First-principles data

Crystal, Space group, System, observed, Method, Remark, ω_max(Γ) [cm^-1]
TiMoZrC, P63mc, -, -, MACE-MPA-0 (machine-learned potential), without LO-TO splitting, 498
AlB2-type HfB2, P6/mmm, at 7.5 GPa, -, PET-MAD-S 1.6 (machine-learned potential), without LO-TO splitting, 822
B2 IrAl, "Pm-3m, #221", -, -, DFT (PBE), without LO-TO splitting, 278
AlB2N2P, "I-4m2, #119", -, -, MACE-MPA-0 (machine-learned potential), without LO-TO splitting, 649
Ba2Si, "Pnma, #62", -, -, DFT (PBEsol), without LO-TO splitting, 216
trigonal SrGe2, -, -, -, PET-OMAD-S (machine-learned potential), without LO-TO splitting, 222
zinc-blende BeSe, F-43m, at 10 GPa, "BeSe (F-43m): highest zone-centre phonon = 501 cm⁻¹ (film, Raman scattering)", DFT (r2SCAN), without LO-TO splitting, 567
LaOCl, "P4/nmm, #129", under 1.5 GPa pressure, -, DFT (PBEsol), without LO-TO splitting, 466
NbMoHfC, "P-6m2, #187", -, -, SevenNet-0 (machine-learned potential), without LO-TO splitting, 478
gamma-MoC, P-6m2, -, -, DFT (PBEsol), without LO-TO splitting, 608
NaN3, R-3m, -, -, PET-OMat-S (machine-learned potential), without LO-TO splitting, 2234
CsCl-type AuZn, -, under 5 GPa pressure, -, CHGNet 0.3.0 (machine-learned potential), without LO-TO splitting, 119
IrCu, P-6m2, -, -, PET-OMat-S (machine-learned potential), without LO-TO splitting, 233
CdTe, -, +1% (001) biaxial strain, unstrained CdTe (F-43m): highest zone-centre phonon = 141 cm⁻¹ (Raman scattering), DFT-LDA, without LO-TO splitting, 148
Na2O, "Fm-3m, #225", -, -, DFT (PBE), without LO-TO splitting, 268
rock-salt CaS, "Fm-3m, #225", under 1 GPa pressure, "CaS (Fm-3m) at ambient pressure: highest zone-centre phonon = 229 cm⁻¹ (single crystal, infrared reflection)", DFT (PBEsol), without LO-TO splitting, 239